First-principles data

HSE run on tetragonal ZrAuGe2 in P4/mmm finished: E_form = -0.4 eV/atom
HSE run on KTlI2 in R3m finished: computed minimum direct band gap = 3.632 eV
r²SCAN run on Pb4SnTe5 in I4/mmm finished: atomic volume = 34 Å³ per atom
r²SCAN run on hexagonal Ta2N in P-31m finished: E_form = -1.0 eV/atom [observed: formation enthalpy -270.7 kJ/mol (298.15 K, combustion bomb calorimetry)]
HSE run on LaRh2P2 in I4/mmm finished: E_form = -1.3 eV/atom
HISS run on rhombohedral Sn3NO4F3 in R3, at 2.5 GPa finished: computed band-gap energy = 2.8 eV
HSE run on trigonal ordered Cd0.25Zn0.75Se0.5Te0.5 in P3m1 finished: computed band-gap energy = 0.9 eV
HSE run on SrAlN in P4/nmm finished: computed band-gap energy = 0.0 eV